Q: What does DFT-LDA give for NRuSiZr (#160)?
A: The formation energy is -0.60 eV per atom.

Q: What does DFT (PBEsol) give for LiAuPbN2 (P-4m2)?
A: The volume is 14.8 Å³ per atom.

Task: estimate the SevenNet-l3i5 (machine-learned potential) result for hcp gold (#194) (remark: without LO-TO splitting).
Answer: highest zone-center phonon 107 cm⁻¹

Task: estimate the optB88-vdW result for hexagonal lithium antimonide (#194) (remark: without LO-TO splitting).
Answer: highest zone-center phonon 420 cm⁻¹

Q: What does PBE+D3(BJ) give for Sb3ScSeTe5 (#8)?
A: The calculated smallest direct gap is 0.459 eV.

Q: What does r2SCAN meta-GGA give for Ge2Si3 (C2/m) (-1% biaxial strain in the (001) plane)?
A: The electron effective mass is 0.26 electron masses.

Q: What does PET-OMat-S (machine-learned potential) give for silver antimony sulfide (#160)?
A: The lowest optical phonon at the zone centre (negative if imaginary) is 14.52 cm⁻¹.

Q: What does DFT (PBEsol) give for Pt2Ru3 (#139)?
A: The density of states within about 0.2 eV of the Fermi level is 1.144 states/eV per atom.

Q: What does DFT (PBEsol) give for MoSi4W (#65)?
A: The lowest optical phonon at the zone centre (negative if imaginary) is 176.6 cm⁻¹.

Task: estimate the DFT (PBE) result for In8Mn4Pr (#139).
Answer: formation energy 0.01 eV per atom

Q: What does DFT-LDA give for Ni3PtSi4 (#6)?
A: The density of states within about 0.2 eV of the Fermi level is 0.270 states/eV per atom.

Q: What does DFT (PBEsol) give for Hg7Se3Te5Zn (#160) (ε_biax = +1.5% in the (0001) plane)?
A: The volume is 32.2 Å³ per atom.

Task: estimate the DFT-LDA result for AuInSb2 (#160).
Answer: volume 30.6 Å³ per atom

Q: What does r2SCAN meta-GGA give for vanadium(II) chloride (#12) (shear strain of +4.5% between the [010] and [001] directions)?
A: The calculated band gap is 2.40 eV.

Q: What does PW91 give for a 2D slab of gallium selenide (uniaxial ε = +1% along the shortest lattice translation)?
A: The calculated smallest direct gap is 1.824 eV.

Q: What does DFT (PBE) give for a sheet of V2MoO8 (+1% uniaxial strain along a shortest lattice vector, other dimensions held) (remark: doubtful)?
A: The ionization energy is 8.38 eV.

Task: estimate the HSE06 hybrid DFT result for S8Sn3Ti (#166) (+1% axial strain in the [1-100] direction).
Answer: calculated smallest direct gap 1.429 eV

Q: What does DFT (PBEsol) give for orthorhombic iron tetraboride (ε_biax = -2.4% in the (100) plane)?
A: The density of states within about 0.2 eV of the Fermi level is 0.332 states/eV per atom, the energy relative to the unstrained cell is 16.97 meV/atom and the mean in-plane stress, positive in tension is -16.16 GPa.

Task: estimate the DFT (PBE) result for Rb2AuCuO2 (C2/m).
Answer: calculated smallest direct gap 1.331 eV

Task: estimate the GFN1-xTB (tight binding) result for CuCl (Fm-3m).
Answer: volume 16.7 Å³ per atom
In experiments on CuCl (P63mc), the volume is 21.25 Å³/atom (diffraction).

Q: What does PBE+D3(BJ) give for TaMoS2Te2 (P-6m2)?
A: The density of states within about 0.2 eV of the Fermi level is 0.584 states/eV per atom.

Q: What does r2SCAN meta-GGA give for hafnium disilicide (#191)?
A: The volume is 16.2 Å³ per atom.
Experiment gives HfSi2 (Cmcm) a volume of 16.23 Å³/atom (diffraction).

Task: estimate the PET-MAD-S 1.6 (machine-learned potential) result for AsBInSb (#160) (remark: doubtful: it relaxed to a cell whose proportions differ from the given one's by over 8%).
Answer: elastic constant C11 134.9 GPa, elastic constant C12 57.09 GPa, elastic constant C13 7.41 GPa, elastic constant C33 66.39 GPa and elastic constant C44 -4.02 GPa

Q: What does DFT (PBE) give for K2MgHfO4 (C2/m)?
A: The calculated smallest direct gap is 3.816 eV.

Q: What does DFT (PBEsol) give for barium zirconium selenide (#194)?
A: The volume is 27.1 Å³ per atom.

Task: estimate the Stillinger-Weber (force field) result for zinc-blende CdTe (F-43m) (-0.5% uniaxial strain along [001]).
Answer: energy relative to the unstrained cell 0.087 meV/atom and uniaxial stress, positive in tension -0.161 GPa

Task: estimate the PET-MAD-S 1.6 (machine-learned potential) result for MgO2Zn (#8) (ε_biax = +1% in the (100) plane).
Answer: volume 11.9 Å³ per atom

Q: What does SCAN give for CoPt (#221)?
A: The density of states within about 0.2 eV of the Fermi level is 0.668 states/eV per atom, the mean Fermi velocity is 4.604 10⁵ m/s, the spin polarisation near the Fermi level is -74.83 % and the largest spin moment on one atom is 2.194 μB.
In the lab, CoPt (CuAuI type, P4/mmm) shows an ordered moment of 1.6 μB (for Co, ordered).

Q: What does r2SCAN meta-GGA give for Au2CdGeSe4 (#121) (remark: without LO-TO splitting)?
A: The highest zone-center phonon is 248 cm⁻¹.

Task: estimate the DFT (PBEsol) result for BiCa3O8P (#160) (remark: doubtful).
Answer: hole mass (harmonic mean over directions) 3.259 m_e

Q: What does PET-OMAD-S (machine-learned potential) give for AsIn3NP (#156)?
A: The volume is 22.8 Å³ per atom.

Task: estimate the DFT (PBE) result for Al3Bi4Ga (#215).
Answer: volume 33.6 Å³ per atom